Benchmark for CsCdAuS2 (Cmme)

Volume. Calculations give 27.77 Å³/atom with optB86b-vdW, 29.64 Å³/atom with HSE06, 28.81 Å³/atom with r²SCAN, 33.36 Å³/atom with BLYP, 28.72 Å³/atom with AM05, 26.77 Å³/atom with HSE06+D3, 25.85 Å³/atom with LDA, 27.84 Å³/atom with PBE+D3, 27.44 Å³/atom with PBEsol, 33.07 Å³/atom with RPBE, 27.67 Å³/atom with vdW-DF3-opt2, 30.21 Å³/atom with PBE, 29.54 Å³/atom with PBE0 and 28.48 Å³/atom with SCAN. Experiment gives 27.93 Å³/atom (diffraction).